When a film, in (110) orientation, of AlZnAuSc (t ≈ 9 Å, outermost Zn atoms replaced with Li) is calculated with HISS+SOC, the calculated band gap E<sub>g</sub> is 0.00 eV. We ran HSE on orthorhombic AlAu<sub>2</sub>Sr<sub>2</sub> (Fdd2, #43) and found that its calculated band gap E<sub>g</sub> is 0.00 eV. When cubic aluminum(001) surface (P4<sub>1</sub>32, #213) (10.4 Å thick) is calculated with LDA, the calculated band gap E<sub>g</sub> is 0.00 eV. In the lab, bulk Al (Fm-3m) shows a band gap of 0 eV (a metal, no gap). We ran r2SCAN+rVV10 on the (010) surface of Pb3SSeTe (P21/m) (8.7 Å film) and found that its calculated band gap E<sub>g</sub> is 1.43 eV. When rhombohedral PrKTe<sub>2</sub>(11-20) surface (R-3m, #166) (4.6 Å thick) is calculated with HSEsol, the calculated band gap E<sub>g</sub> is 2.77 eV. We ran GGA-PBEsol on tetragonal Zn<sub>4</sub>PdHf(101) surface (P4/mmm, #123) (11.5 Å thick) and found that its calculated band gap E<sub>g</sub> is 0.00 eV. When cubic Mo<sub>13</sub>Ta<sub>3</sub> (Pm-3m, #221) is calculated with HISS, the calculated band gap E<sub>g</sub> is 0.00 eV. We ran HSE on orthorhombic TlK<sub>2</sub>Br<sub>3</sub> (Immm, #71) and found that its calculated band gap E<sub>g</sub> is 4.55 eV. We ran HISS on tetragonal NiRh<sub>8</sub> (I4/mmm, #139) and found that its calculated band gap E<sub>g</sub> is 0.00 eV. When the (010) surface of In4AlN5 (Cm) (6.9 Å film) is calculated with HISS, the calculated band gap E<sub>g</sub> is 2.07 eV. When orthorhombic SiGe<sub>2</sub> (C222<sub>1</sub>, #20) is calculated with r²SCAN, the calculated band gap E<sub>g</sub> is 1.06 eV. When orthorhombic Ga<sub>4</sub>Al<sub>4</sub>Ti<sub>4</sub>CdLi<sub>3</sub> (Fmm2, #42) is calculated with HSE, the calculated band gap E<sub>g</sub> is 0.00 eV. We ran MS-B86bl on tetragonal RhYPO(100) surface (P4/nmm, #129) (5.9 Å thick) and found that its calculated band gap E<sub>g</sub> is 0.00 eV. When tetragonal Al<sub>2</sub>BP<sub>2</sub>As(100) surface (I-4m2, #119) (3.6 Å thick) is calculated with mBEEF, the calculated band gap E<sub>g</sub> is 2.06 eV. We ran r2SCAN+D3(BJ) on LiAlTe2 (I-42d) and found that its calculated band gap E<sub>g</sub> is 2.72 eV. When Ta2PdS6 (C2/m) is calculated with HSE12s (remark: doubtful), the calculated band gap E<sub>g</sub> is 0.40 eV. When Ta2PdS6 (C2/m) is measured, the band gap is 0.82 eV (nanostructure, 3 layers). When monoclinic MoTi<sub>3</sub>N<sub>2</sub>(100) surface (C2/m, #12) (12.7 Å thick) is calculated with HISS, the calculated band gap E<sub>g</sub> is 0.00 eV. When a two-dimensional crystal of monoclinic GaIn<sub>5</sub>Se<sub>3</sub>S<sub>3</sub> (Cm, #8) (2-layer-thick film) is calculated with HSE06+D3, the calculated band gap E<sub>g</sub> is 2.07 eV. When monoclinic MoW<sub>2</sub>S<sub>4</sub>Te<sub>2</sub> (Cm, #8) is calculated with HSE12s, the calculated band gap E<sub>g</sub> is 1.21 eV. When monoclinic Al<sub>2</sub>In<sub>3</sub>AsSb<sub>4</sub>(100) surface (C2, #5) (9.9 Å thick) is calculated with HISS, the calculated band gap E<sub>g</sub> is 1.47 eV. We ran r2SCAN+SOC on the (010) facet of AuKCl2 (C2/m, no. 12) (14.8 Å slab) and found that its calculated band gap E<sub>g</sub> is 3.58 eV. When the (010) surface of BaCu2Te2 (Pnma) (4.4 Å film) is calculated with HSE, the calculated band gap E<sub>g</sub> is 2.08 eV. We ran HSE03 on tetragonal Pd<sub>2</sub>Ca<sub>4</sub>N(100) surface (I4/mmm, #139) (11.7 Å thick) and found that its calculated band gap E<sub>g</sub> is 0.00 eV. When monoclinic lanthanum(III) sulfide (C2/m, #12) is calculated with GGA-PBEsol, the calculated band gap E<sub>g</sub> is 2.01 eV. In experiments on La2S3 (phase not stated), the band gap is 3.0 eV. When monoclinic Al<sub>4</sub>Te<sub>3</sub>S<sub>3</sub> (Cm, #8) is calculated with GW (G0W0@r2SCAN), the calculated band gap E<sub>g</sub> is 3.76 eV. When the (100) surface of HfCoPt2 (I4/mmm) (5.8 Å film) is calculated with HSE, the calculated band gap E<sub>g</sub> is 0.00 eV. We ran HISS on orthorhombic GaCrAg<sub>2</sub>F<sub>8</sub>(010) surface (Cmmm, #65) (7.6 Å thick) and found that its calculated band gap E<sub>g</sub> is 5.30 eV. When orthorhombic copper(II) molybdate (Cmcm, #63) is calculated with HISS, the calculated band gap E<sub>g</sub> is 4.43 eV. When hexagonal InZnSc(11-20) surface (P6<sub>3</sub>mc, #186) (6.7 Å thick) is calculated with HSE, the calculated band gap E<sub>g</sub> is 0.00 eV. When tetragonal Pt<sub>2</sub>CoFe(100) surface (I4/mmm, #139) (9.4 Å thick) is calculated with r²SCAN, the calculated band gap E<sub>g</sub> is 0.00 eV. We ran HSE on a film, in (010) orientation, of ZnCd<sub>4</sub>S<sub>5</sub> (parent-cubic {110} orientation, thickness of about 10 Å, with replacement of the outermost sulfur by oxygen) and found that its calculated band gap E<sub>g</sub> is 2.05 eV. When monoclinic CrNbTe<sub>5</sub>(010) surface (P2<sub>1</sub>/m, #11) (5.7 Å thick) is calculated with PBEsol+DMFT, the calculated band gap E<sub>g</sub> is 0.00 eV.